Simulation summary

formula  space group  system  functional  remark  result  experiment
Hf3TaPd2Si4  Cm, #8  -  DFT-HSE06  -  energy of formation -0.89 eV/atom  -
Li4AgI5  R3m, #160  -  vdW-DF-C09  -  hole mass (harmonic mean over directions) 0.719 m_e  -
BaRuSb  P4/nmm, #129  -  DFT-r2SCAN  without LO-TO splitting  top optical phonon 211 cm-1  -
TlGaSSe  C2/m, #12  -  rVV10  -  lowest optical phonon at the zone centre (negative if imaginary) 30.06 cm⁻¹  -
YGa  Cmcm, #63  -  DFT (LDA)  -  energy of formation -0.71 eV/atom  formation enthalpy = -0.74 eV/atom (powder, high-temperature direct synthesis calorimetry)
Ga2AlP3  C2221  -  DFT (LDA)  -  calculated band gap 1.46 eV  -
CsZn2  Imma, #74  -  DFT-PBEsol  -  energy of formation 0.19 eV/atom  -
In4AlAs2Sb3  Imm2  -  DFT-HSE06  doubtful: it includes the strain energy of another functional's geometry  energy of formation -0.28 eV/atom  -
dilithium oxide  P42/mnm, #136  ε_[100] = -1.5%, uniaxial  DFT-r2SCAN  -  volume 9.3 Å³/atom  unstrained Li2O (Fm-3m): volume = 8.18 Å³/atom (diffraction)
In3Ga2AsBi4  Imm2, #44  -  PET-MAD-S 1.6 (machine-learned potential)  -  volume 33.7 Å³/atom  -
AlBiSe  P21/m  +2.4% uniaxial strain along [010]  v2-sregTM  -  calculated smallest direct gap 0.930 eV  -
SrMgPdSn2  F222, #22  -  r²SCAN+rVV10  -  volume 24.7 Å³/atom  -